Computed values

TiNbGe4 [F222], neutral Nb vacancy, 36-atom cell by r²SCAN -> average outward displacement of the defect's nearest neighbors -0.068 Å, displacement d_max of the most displaced host atom 0.184 Å
KNaPbPN [Pmm2] by GGA-PBEsol (remark: doubtful: it includes the strain energy of another functional's geometry) -> ΔE_mix vs. P-4m2 KNaPbN2 and P-4m2 KNaPbP2 40.94 meV/atom
YLaO3 (11-20) [P3m1], 7.6 Å film by HSE06@PBE -> E_vac − E_CBM 1.10 eV
SbSeI [Pnma], tellurium incorporated on the iodine sublattice (Te(I)), 12.5% Te by PBE+D3(BJ) -> net spin magnetic moment per cell 1 μ_B, largest on-site spin moment 0.310 μ_B
Ge3N4 [I-43d] by PET-OMat-S+D3(BJ) (machine-learned potential) -> formation energy from the elements -0.17 eV/atom; vs experiment: Ge3N4 (phase not stated): formation enthalpy -15.1 kcal/mol (298 K)
alpha-cristobalite GeO2 [P41212] by GGA-PBE -> cell volume per atom 15.1 Å³ per atom; vs experiment: GeO2 (P42/mnm): volume 9.21 Å³/atom (diffraction)
TiWS2Se2 [Cm], two-dimensional crystal, 1 layer by DFT-LDA (remark: doubtful) -> E_vac − E_F 5.99 eV
Cu2Ni2Co [I4/mmm] by PET-OMat-S (machine-learned potential) -> softest optical mode frequency at q = 0 (negative if unstable) 112.8 cm⁻¹
CuCo (11-20) [P-6m2], 4.9 Å film by GGA-PBEsol -> mean NN distance 2.349 Å, distance between the top and bottom atomic planes of the slab 3.627 Å, shortest nearest-neighbor distance 2.301 Å
Re3NbS4Te4 [R3m] by GGA-PBEsol -> density of states within about 0.4 eV of the Fermi energy 0.387 states/eV per atom
HfIn2Sc4MgO12 [C2] by GGA-PBE -> ΔE_mix vs. C2 MgSc6HfO12 and C2 MgIn6HfO12 -5.159 meV/atom
ScLaTe3 [P3m1], two-dimensional crystal, 2 layers by PBE+D3(BJ) (remark: doubtful) -> E_vac − E_F 4.14 eV